First-principles data

Q: What does DFT-PBEsol give for copper diphosphide [P2_1/c]?
A: The enthalpy of formation is -0.16 eV atom⁻¹.
Experimentally, CuP2 (P21/c) has a formation enthalpy of -29 kcal/mol (298 K).

Q: What does HSE06@PBE give for an ultrathin sheet of ordered In0.75Ga0.25Se0.75S0.25 [Pm] (2 ML)?
A: The calculated E_g^dir is 1.878 eV.

Q: What does vdW-DF-C09 give for an ultrathin sheet of VAlSe2Te2 [Pm] (2 ML)?
A: The calculated energy band gap is 0.00 eV.

Task: estimate the DFT-r2SCAN result for rock-salt PbTe [Fm-3m].
Answer: polycrystalline longitudinal sound velocity 3.138 km/s, S-wave velocity of the polycrystalline material 1.821 km/s and Debye temperature derived from elastic moduli 184.5 K
Experimentally, it has a longitudinal speed of sound of 2910 m/s (rock-salt, ultrasonic), a transverse speed of sound of 1610 m/s (rock-salt, ultrasonic) and a Debye temperature of 130 K (calorimetric, average over 20-260 K).

Task: estimate the DFT-PBE result for the (110) surface plane of chalcopyrite silver aluminum selenide (film thickness 4.3 Å).
Answer: VBM depth below vacuum 6.14 eV

Task: estimate the DFT-PBE result for the (100) surface plane of niobium diarsenide [C2/m] (film thickness 8.2 Å).
Answer: surface energy 1.38 J/m^2

Task: estimate the DFT-HSE06 result for the (100) surface plane of ordered PbSe0.6Te0.4 [C2/m] (film thickness 6.5 Å).
Answer: calculated E_g^dir 0.997 eV

Q: What does DFT-PBEsol give for the (100) surface plane of NbTi5N6 [C2/m] (film thickness 13.5 Å)?
A: The density of states within about 0.2 eV of the Fermi energy is 0.396 states/eV per atom.

Task: estimate the DFT-PBEsol result for the (001) surface of MoAlB MAB phase [Cmcm] (9.3 Å film).
Answer: density of states within about 0.2 eV of the Fermi energy 0.439 states/eV per atom

Task: estimate the HSE06@PBE result for a neutral O vacancy (site 4 of 5) in MgZn4O5 [R3m] (30-atom cell).
Answer: calculated largest gap near E_F 1.435 eV and calculated E_gap (HOMO-LUMO) 1.435 eV
When Zn0.8Mg0.2O (alloy, wurtzite, P63mc) is measured, the optical gap is 3.75 eV (film, 300 K, nominal composition, Mg fraction 0.1725 by EDX, Tauc plot of absorption).

Q: What does revTPSS give for nitrogen replacing silicon (N_Si) in Si3C5 [P-43m] (1/12 substitution) (remark: doubtful)?
A: The M_tot per cell is 0.002 Bohr magnetons and the maximum atom-resolved spin moment is 0.000 Bohr magnetons.

Task: estimate the PW91 result for the (11-20) surface of BaSi2 [P6/mmm] (4.1 Å film).
Answer: density of states within about 0.2 eV of the Fermi energy 0.387 states/eV per atom

Task: estimate the rVV10 result for an ultrathin sheet of SnZrS2Se2 [Pm] (3 ML) (remark: doubtful).
Answer: work function φ 6.11 eV

Task: estimate the rev-vdW-DF2 result for an ultrathin sheet of Mo2WNbS8 [Cm] (1-layer-thick film).
Answer: density of states within about 0.2 eV of the Fermi energy 0.288 states/eV per atom

Task: estimate the SCAN result for the (001) surface plane of NaCl-type tin selenide (film thickness 15.0 Å).
Answer: electron affinity χ 3.82 eV
Experiment gives SnSe (orthorhombic (GeS-type, Pnma)) an electron affinity of 4.03 eV ((100) face, photoemission plus optical absorption).

Task: estimate the HSE06@PBE result for the (11-20) surface plane of SnPbSeTe [R3m] (film thickness 6.6 Å).
Answer: VBM depth below vacuum 4.60 eV

Q: What does HSE06@PBE give for the (10-10) surface plane of wurtzite magnesium telluride (film thickness 4.0 Å)?
A: The VBM depth below vacuum is 6.32 eV.

Task: estimate the DFT-PBEsol result for the (0001) surface plane of ilmenite nickel titanate (film thickness 9.0 Å).
Answer: electron affinity χ 6.49 eV

Q: What does DFT-r2SCAN give for Sn6VNb5Y [Cmm2]?
A: The volume per atom is 20.9 Å3/atom.

Task: estimate the DFT-PBEsol result for ordered Mg0.5Cd0.5In2O4 [F-43m].
Answer: elastic stiffness c44 64.40 GPa

Task: estimate the DFT-PBEsol result for HfCoNiSi2 [I-4m2].
Answer: enthalpy of formation -0.81 eV atom⁻¹

Q: What does DFT-r2SCAN give for the (11-20) surface plane of Al2GaAs2P [P3m1] (film thickness 4.0 Å)?
A: The average nearest-neighbor distance ⟨d_NN⟩ is 2.340 Å, the distance between the top and bottom atomic planes of the slab is 2.513 Å and the minimum nearest-neighbour distance is 2.283 Å.

Task: estimate the DFT-PBE result for the (111) surface of L12 LaPb3 [Pm-3m] (8.6 Å film).
Answer: work function φ 3.66 eV

Task: estimate the DFT (LDA) result for WMoVTaO11 [R3m] (remark: doubtful).
Answer: hole eff. mass (directional harmonic avg.) 2.406 m0